Calculated properties

crystal	space group	case	theory	result	lab value
GaAlO3	Cm	-	mBJ	theoretical band gap 5.24 eV	GaAlO3 (alloy, R-3c): band gap = 6.45 eV (film, XPS energy-loss onset)
Sr$_2$PH	P3m1, no. 156	(11-20) surface plane, d$_{slab}$ = 8.8 Å	DFT-PBEsol	ionization energy 3.29 eV	-
YPbPS	-	(110) slab, ≈12-Å-thick layer with the outermost Y substituted by Bi, indices in the ordered crystal's lattice basis	hybrid DFT (HSE06)	ionization energy 3.77 eV	-
WTiSe$_4$	-	2D sheet	DFT (r2SCAN)	work function 5.62 eV	-